BaSrAs2 (Cm)
functional: r²SCAN+rVV10
Bader partial charge averaged over Ba sites: 1.24 e
Bader partial charge averaged over Sr sites: 1.40 e
Bader partial charge averaged over As sites: -1.32 e

monoclinic NaCa<sub>2</sub>PuO<sub>6</sub> (P2<sub>1</sub>/c)
functional: r²SCAN+U
V<sub>zz</sub>(Na): -0.91 ×10²¹ V/m²
sodium electric field gradient (EFG) asymmetry parameter: 0.87
Na quadrupolar coupling magnitude: 2.30 MHz
highest-frequency Na NQR line: 1.29 MHz
V<sub>zz</sub>(Ca): 3.11 ×10²¹ V/m²
calcium electric field gradient (EFG) asymmetry parameter: 0.72

hexagonal Sc<sub>4</sub>InC<sub>2</sub>Bi (P-6m2)
functional: r2SCAN meta-GGA
E<sub>f</sub>: -0.73 eV atom⁻¹

triclinic C<sub>16</sub>H<sub>12</sub>N<sub>2</sub>OS (P-1)
functional: r²SCAN+rVV10
m<sub>e</sub>* (DOS): 10 mₑ
effective density of states in the conduction band at 300 K: 8.4e+20 cm^-3
energy distance from the lowest conduction band to the next: 0.01 eV
effective mass of holes: 16 mₑ
valence-band density-of-states effective mass: 7.7 mₑ
effective DOS N<sub>v</sub> (T = 300 K): 5.4e+20 cm^-3

VCr3Ga2C2 (P3m1)
functional: r2SCAN meta-GGA
product of resistivity and electron mean free path along the least favourable axis: 95.2 ×10⁻¹⁶ Ω m²

monoclinic TiMo<sub>2</sub>C<sub>2</sub> (C2/c)
functional: r2SCAN meta-GGA
mean atoms-in-molecules (AIM) basin volume for Ti: 9.0 Å³
mean atoms-in-molecules (AIM) basin volume for Mo: 14.5 Å³
mean atoms-in-molecules (AIM) basin volume for C: 10.2 Å³

orthorhombic CsCuMgS<sub>2</sub> (Cmme)
functional: r²SCAN+rVV10
electron effective mass along the b axis: 0.38 mₑ
m<sub>e</sub>* along c: 0.40 mₑ
conduction-band effective mass along a: 0.54 mₑ

orthorhombic BaHgS<sub>2</sub> (Pmc2<sub>1</sub>)
functional: r²SCAN+rVV10 shifted to the HSE06 gap
refractive index n along [100] at λ = 589 nm: 2.98
refractive index at 589 nm for light polarized along b: 2.79
refractive index at 589 nm for light polarized along c: 2.86

monoclinic Co<sub>4</sub>Ni<sub>8</sub>Pt (C2/m)
functional: r2SCAN meta-GGA
saturation magnetization: 1.12 T
spin polarization at E<sub>F</sub>: -73 %

hexagonal YbCdPb (P-62m)
functional: r2SCAN meta-GGA
ω<sub>p</sub>: 1.76 eV
Fermi velocity v<sub>F</sub> (rms): 3.07 ×10⁵ m/s
product of electrical resistivity ρ and carrier mean free path λ: 53.3 ×10⁻¹⁶ Ω m²
smallest principal plasma frequency: 1.68 eV
Drude plasma energy (maximum over directions): 1.91 eV
resistivity × MFP along the best axis: 50.8 ×10⁻¹⁶ Ω m²

hexagonal CrFeAs (P-62m)
functional: r2SCAN meta-GGA
mean atoms-in-molecules (AIM) basin volume for Cr: 11.9 Å³
mean atoms-in-molecules (AIM) basin volume for Fe: 12.1 Å³
mean atoms-in-molecules (AIM) basin volume for As: 19.6 Å³

monoclinic C<sub>5</sub>H<sub>11</sub>MnNO<sub>6</sub> (Cc)
functional: r²SCAN+U+rVV10
atomic volume: 9.2 A^3/atom
experiment: volume 9.50 Å³/atom (diffraction)